Computed values

VTaTi2N2 (P4mm, No. 99) by PBEsol+DMFT -> largest lasting moment of a d shell in the paramagnet 0.241 μB, largest instantaneous moment of a d shell 1.833 μB, mass enhancement of the quasiparticles 1.218
Pd2TiZrSi2 (R3m, No. 160) by r²SCAN -> hole mass (harmonic mean over directions) 0.694 m_e, shear modulus (Hill average) 62.01 GPa, Young's modulus (Hill average) 163.9 GPa, elastic constant C11 249.7 GPa, elastic constant C12 109.5 GPa
PtCu2Al3 (P-3m1) by WC -> calculated band gap 0.0 eV
In4Cu3Co (P4/mmm, No. 123) by MACE-MPA-0 (machine-learned potential) (remark: doubtful: it relaxed to a cell whose proportions differ from the given one's by over 8%) -> bulk modulus 86 GPa
Ba3As2S8 (P-3m1, No. 164), -0.75% equibiaxial strain in (0001) by HSE -> onset of strong absorption (10 per μm) 3.970 eV, reflectance at 589 nm 16.58 %, refractive index at 589 nm 2.374, extinction coefficient at 589 nm 0.000, refractive index at 193 nm 2.911, extinction coefficient at 193 nm 1.274
AlRu2Ti3 (P4/mmm, No. 123), in the unit cell of Ti3Cu2Al by r²SCAN -> density of states within about 0.2 eV of the Fermi level 0.804 states/eV per atom, shear modulus (Hill average) 62.44 GPa, Young's modulus (Hill average) 167.9 GPa, elastic constant C11 373.0 GPa, elastic constant C12 31.14 GPa, elastic constant C13 156.5 GPa
GaVO4 (gallium vanadate) (Pnc2, No. 30) by PET-OMAD-S (machine-learned potential) -> volume 10 Å³ per atom
TaCsAs2O8 (C2/m, No. 12) by GGA-PBEsol -> volume 18 Å³ per atom
CaSe2 (Pnnm, No. 58) by GLLB-SC -> calculated smallest direct gap 2.967 eV
Na6H4ClF (C2/m, No. 12) by r2SCAN+D3(BJ) (remark: without LO-TO splitting) -> highest zone-center phonon frequency 915 cm⁻¹
AlFe3Mo2 (P4/mmm, No. 123) by PET-OMat-S (machine-learned potential) -> shear modulus (Hill average) 72.56 GPa, Young's modulus (Hill average) 191.3 GPa, elastic constant C11 212.5 GPa, elastic constant C12 151.9 GPa, elastic constant C13 151.7 GPa, elastic constant C33 251.5 GPa
Mg2Sc2Hf (I4/mmm) by LDA (remark: doubtful: it includes the strain energy of another functional's geometry) -> formation energy 0.0 eV per atom
InZn2P2 (I4/mmm, No. 139) by r²SCAN -> formation energy 0.0 eV per atom
In3Ni2Co2Hf (P-4m2, No. 115) by GGA-PBEsol -> net magnetic moment 0.1 μB per atom
COS (carbonyl sulfide) (R3m, No. 160), 1 GPa by rVV10 -> volume 18 Å³ per atom
CuAuInSn2 (P3m1) by LDA (remark: without LO-TO splitting) -> highest zone-center phonon frequency 193 cm⁻¹
Fe3MoTa4 (I4/mmm, No. 139) by r²SCAN (remark: doubtful: it includes the strain energy of another functional's geometry) -> formation energy 0.0 eV per atom
AgInSe2 (silver indium selenide) (P3m1, No. 156) by LDA -> volume 27 Å³ per atom [observed: AgInSe2 (I-42d): volume 27.00 Å³/atom (diffraction)]
Ti2CaO5 (P-1, No. 2), in the unit cell of CaGe2O5 by HSE -> calculated band gap 4.6 eV
Ir2AgCuAl2 (P4mm) by GGA-PBEsol -> density 12.13 g/cm³, mean distance to the nearest neighbour 2.589 Å, lattice constant a 2.968 Å, lattice constant c 18.95 Å, mean distance from the Ag site to its 14 nearest neighbours 2.875 Å
TiSrH4 (R-3m, No. 166), 4 GPa by HSE (remark: without LO-TO splitting) -> highest zone-center phonon frequency 1611 cm⁻¹
CuMo2Al3 (P4/mmm, No. 123) by r²SCAN -> density 6.294 g/cm³, mean distance to the nearest neighbour 2.632 Å, lattice constant a 3.282 Å, lattice constant c 8.240 Å, mean distance from the Al site to its 14 nearest neighbours 2.872 Å
CuCoIrTi (F-43m, No. 216) by HSE (remark: doubtful: it includes the strain energy of another functional's geometry) -> formation energy -0.4 eV per atom
Ag4ScCa2Ge3 (P-4m2, No. 115) by HSE -> bulk modulus 66 GPa